DFT results

SnAg<sub>2</sub>Te<sub>3</sub> (space group Cc) | r2SCAN meta-GGA | calculated minimum direct band gap: 0.14 eV
TiNa<sub>2</sub>P<sub>2</sub> (space group Ibam) | HSE06 hybrid DFT | calculated minimum direct band gap: 1.02 eV
SnAl<sub>4</sub>O<sub>7</sub> (space group Pmn2<sub>1</sub>) | HSE06 hybrid DFT | calculated minimum direct band gap: 5.10 eV
alpha-ZrNI | HSE06 hybrid DFT | calculated minimum direct band gap: 2.19 eV | calculated band gap in the presence of spin-orbit coupling: 2.02 eV
HgSrSiS<sub>4</sub> (space group Ama2) | HSE06 hybrid DFT | calculated minimum direct band gap: 3.41 eV | calculated band gap in the presence of spin-orbit coupling: 3.07 eV | crystal density: 4.31 g/cm3 | energy relative to the most stable decomposition products: -16 meV atom⁻¹
SrGa<sub>2</sub>O<sub>7</sub>B<sub>2</sub> (space group R-3c) | HSE06 hybrid DFT | calculated minimum direct band gap: 5.75 eV
Ge4Se3S (space group Pmn21) | HSE06 hybrid DFT | calculated minimum direct band gap: 1.19 eV | calculated band gap in the presence of spin-orbit coupling: 1.13 eV; vs observed: GeS0.25Se0.75 (alloy, Pnma): band gap 1.27 eV (nanostructure, diffuse reflectance)
alpha-Ga<sub>4</sub>GeO<sub>8</sub> | HSE06 hybrid DFT | calculated minimum direct band gap: 4.27 eV | calculated band gap in the presence of spin-orbit coupling: 4.25 eV | crystal density: 5.64 g/cm3 | energy relative to the most stable decomposition products: -5 meV atom⁻¹